{"formula": "CrNiAs", "sg": "P-62m", "measured": "ordered moment = 1.25 μB (powder, for Cr, neutron diffraction)", "xc": "LDA", "electronic density of states near the Fermi level (within about 0.2 eV) [states/eV per atom]": 0.939, "spin polarization near EF [%]": -16.30, "highest spin moment of any atom [μB]": 1.192}
{"formula": "SrGeO3", "sg": "R32", "xc": "PBE", "remark": "without LO-TO splitting", "highest-frequency Γ mode without LO–TO splitting [cm-1]": 724}
{"formula": "SiGe", "sg": "P3m1", "case": "biaxial ε∥ = +1%, (10-10) plane", "xc": "PBEsol", "atomic volume [Å³/atom]": 21.8}
{"formula": "Ti2SrBaO6", "sg": "Fm-3m", "case": "biaxial ε∥ = +0.75%, (111) plane", "xc": "rigid-ion Morse (force field)", "atomic volume [Å³/atom]": 12.6}
{"formula": "VTiO3", "sg": "R3c", "case": "biaxial ε∥ = -2.4%, (11-20) plane", "xc": "PBE", "magnetic moment per atom [μ_B/atom]": 0.30}
{"formula": "Ti2ZrBa3O9", "sg": "P4mm", "case": "biaxial ε∥ = +1.5%, (001) plane", "xc": "rigid-ion Morse (force field)", "remark": "doubtful", "ΔE vs. the undeformed cell [meV per atom]": 5.348, "avg. in-plane stress (+ = tension) [GPa]": 4.089}
{"formula": "Al2Ga2SbPAs2", "sg": "Aem2", "xc": "PET-OMat-S (machine-learned potential)", "polycrystalline longitudinal sound velocity [km s⁻¹]": 5.126, "polycrystalline transverse sound velocity [km s⁻¹]": 2.974, "Debye temperature ΘD from the average sound velocity [K]": 338.8}
{"formula": "Ta2O5", "sg": "Cm", "case": "-0.8% uniaxial strain along [001]", "measured": "unstrained Ta2O5 (β, orthorhombic): density = 8.18 g/cm³", "xc": "PBE", "a-axis length [Å]": 12.75, "lattice constant b [Å]": 7.071, "lattice parameter c [Å]": 7.151, "density [g/cc]": 7.998, "mean distance to the closest neighbouring atom [Å]": 1.950, "shortest Ta nearest-neighbour distance [Å]": 1.868}
{"formula": "ZrN", "sg": "Fm-3m", "case": "in the unit cell of TiN", "xc": "PBEsol", "elastic stiffness c44 [GPa]": 130.8}
{"formula": "PbSc2MgO6", "sg": "Imm2", "xc": "PBEsol", "atomic volume [Å³/atom]": 12.1}
{"formula": "β-PbO2", "case": "under uniaxial strain of -1% in the [001] direction", "xc": "SevenNet-l3i5 (machine-learned potential)", "ΔE vs. the undeformed cell [meV per atom]": 0.673, "uniaxial normal stress (compression negative) [GPa]": -1.475}
{"formula": "VTiHfN3", "sg": "P-3m1", "case": "P-3m1 atomic arrangement with 33% mixed pairs", "xc": "PBEsol", "E_form [eV/atom]": -1.67}
{"formula": "PbSiGe2", "sg": "P3m1", "case": "-3% biaxial strain in the (11-20) plane, other dimensions held", "xc": "PBEsol", "electronic density of states near the Fermi level (within about 0.2 eV) [states/eV per atom]": 0.189, "ΔE vs. the undeformed cell [meV per atom]": 20.67, "avg. in-plane stress (+ = tension) [GPa]": -4.418}
{"formula": "Sn6C5Ge", "sg": "P3m1", "xc": "LDA", "remark": "doubtful: the average over energy may be far from the value at the Fermi level itself, and can even change the other way", "electronic density of states near the Fermi level (within about 0.4 eV) [states/eV per atom]": 0.186}
{"formula": "Sr2Na5As3", "sg": "I4/mmm", "xc": "PBE", "E_form [eV/atom]": -0.59}
{"formula": "ZnCu", "sg": "P4/mmm", "measured": "ZnCu (Pm-3m): formation enthalpy = -23.9 kJ/mol", "xc": "PBEsol", "E_form [eV/atom]": -0.11}
{"formula": "Cu6PtIr", "sg": "P-6m2", "xc": "MACE-MPA-0 (machine-learned potential)", "Hill shear modulus [GPa]": 49.66, "Young's modulus (Voigt–Reuss–Hill average) [GPa]": 135.1, "elastic stiffness c11 [GPa]": 237.2, "elastic stiffness c12 [GPa]": 145.9, "elastic stiffness c13 [GPa]": 101.4, "elastic stiffness c33 [GPa]": 274.2}
{"formula": "wurtzite SiC", "case": "biaxial ε∥ = -2%, (11-20) plane", "measured": "unstrained SiC (3C, F-43m): smallest direct gap = 6.0 eV (298 K)", "xc": "GW (G₀W₀@PBE)", "calculated smallest valence-to-conduction band gap at the same k-point [eV]": 4.771}
{"formula": "hexagonal FeYO3", "sg": "P63/mmc", "case": "biaxial ε∥ = +1.5%, (0001) plane", "xc": "MACE-MPA-0 (machine-learned potential)", "remark": "not the ground state", "ΔE vs. the undeformed cell [meV per atom]": 3.042, "avg. in-plane stress (+ = tension) [GPa]": 2.422}
{"formula": "Ni3CdGe4Se8", "sg": "Pm", "xc": "HSE06", "calculated band-gap energy [eV]": 0.00}
{"formula": "LiInO", "sg": "P-42m", "xc": "PBE", "remark": "doubtful: it includes the strain energy of another functional's geometry", "E_form [eV/atom]": -0.92}
{"formula": "Cd2SSe", "sg": "P3m1", "case": "+1.5% biaxial strain in the (0001) plane", "xc": "PBEsol", "wavenumber of the lowest-lying optical phonon at the Brillouin zone centre (negative if imaginary) [cm-1]": 37.88}
{"formula": "SnZnCdO4", "sg": "Pmma", "case": "biaxial ε∥ = -0.8%, (001) plane", "xc": "vdW-DF-cx", "ΔE vs. the undeformed cell [meV per atom]": 0.929, "avg. in-plane stress (+ = tension) [GPa]": -1.443}
{"formula": "Ag4CuNiSb2", "sg": "Pmm2", "xc": "PBE", "E_form [eV/atom]": 0.10}
{"formula": "GaTlTe2", "sg": "I4/mcm", "measured": "volume = 30.48 Å³/atom (diffraction)", "xc": "PBEsol", "atomic volume [Å³/atom]": 27.8}
{"formula": "GeSiO4", "sg": "F-43m", "xc": "LDA", "atomic volume [Å³/atom]": 18.9}
{"formula": "ScLaO3", "sg": "C2/m", "measured": "ScLaO3 (Pnma): volume = 13.31 Å³/atom (diffraction)", "xc": "CHGNet 0.3.0 (machine-learned potential)", "atomic volume [Å³/atom]": 14.3}
{"formula": "AuNi2Ir", "sg": "Pmmm", "case": "at 3 gigapascals", "xc": "MS2", "electronic density of states near the Fermi level (within about 0.2 eV) [states/eV per atom]": 1.014, "mean magnitude of the group velocity on the Fermi surface [10⁵ m/s]": 3.059, "spin polarization near EF [%]": -7.08, "highest spin moment of any atom [μB]": 0.645}
{"formula": "3C-Ag", "measured": "shear modulus = 28 GPa (single crystal), Young's modulus = 79 GPa (fcc), C11 = 122 GPa (cubic, single crystal, 298 K, adiabatic), C12 = 93.4 GPa (single crystal, 293 K)", "xc": "LDA", "D(EF) [states/eV per atom]": 0.258, "mean magnitude of the group velocity on the Fermi surface [10⁵ m/s]": 14.39, "Hill shear modulus [GPa]": 37.41, "Young's modulus (Voigt–Reuss–Hill average) [GPa]": 103.0, "elastic stiffness c11 [GPa]": 165.0, "elastic stiffness c12 [GPa]": 125.4}
{"formula": "NbFePb2O6", "sg": "Pmm2", "case": "NM calculation", "measured": "PbFe0.5Nb0.5O3 (perovskite, Cm): band gap = 2.67 eV (ceramic)", "xc": "LAK", "calculated band-gap energy [eV]": 0.00}
{"formula": "Co5Ru", "sg": "P2/m", "case": "under uniaxial strain of +1% in the [010] direction", "xc": "PBE", "electronic density of states near the Fermi level (within about 0.2 eV) [states/eV per atom]": 1.416, "spin polarization near EF [%]": -43.84, "highest spin moment of any atom [μB]": 1.747, "ΔE vs. the undeformed cell [meV per atom]": 0.948, "uniaxial normal stress (compression negative) [GPa]": 2.570}
{"formula": "Mn6LuGe6", "sg": "P6/mmm", "xc": "PBE", "E_form [eV/atom]": -0.31}